r2SCAN predicts that Fe3O5 in C2/c has a largest atomic moment of 3.62 μB, a magnetisation of 0.00 T and a lead of parallel spins over the best other order of -250.9 meV per magnetic atom. r2SCAN+U gives monoclinic MgCo2O3 in C2/m a largest atomic moment of 2.61 μB, a magnetisation of 0.61 T and a lead of parallel spins over the best other order of -37 meV per magnetic atom. HSE06 gives cubic Ni7O8 in Fm-3m a largest atomic moment of 1.68 μB, a magnetisation of 0.00 T and a lead of parallel spins over the best other order of -101 meV per magnetic atom. r2SCAN+U predicts that trigonal KFe3SiO7 in P3 has a largest atomic moment of 3.96 μB, a magnetisation of 0.39 T and a lead of parallel spins over the best other order of -202 meV per magnetic atom. r2SCAN gives Li3MoBr6 in P-62m a largest atomic moment of 1.89 μB, a magnetisation of 0.00 T and a lead of parallel spins over the best other order of -522 meV per magnetic atom. As measured, BaMnSb2 (I4/mmm) has an ordered moment of 3.95 μB (for Mn, at 4 K, by neutron diffraction, on a single crystal). PBE predicts that tetragonal BaMnSb2 in P4/nmm has a largest atomic moment of 3.78 μB, a magnetisation of 0.00 T, a size of the spin polarisation at Fermi level of 0.0 % and a lead of parallel spins over the best other order of -377 meV per magnetic atom. PBE predicts that orthorhombic UVB4 in Cmmm has a largest atomic moment of 0.60 μB, a magnetisation of 0.13 T, a size of the spin polarisation at Fermi level of 31 % and a lead of parallel spins over the best other order of 0.0 meV per magnetic atom. r2SCAN+U predicts that triclinic FeSnF6 in P-1 has a largest atomic moment of 3.49 μB, a magnetisation of 0.00 T and a lead of parallel spins over the best other order of -1 meV per magnetic atom.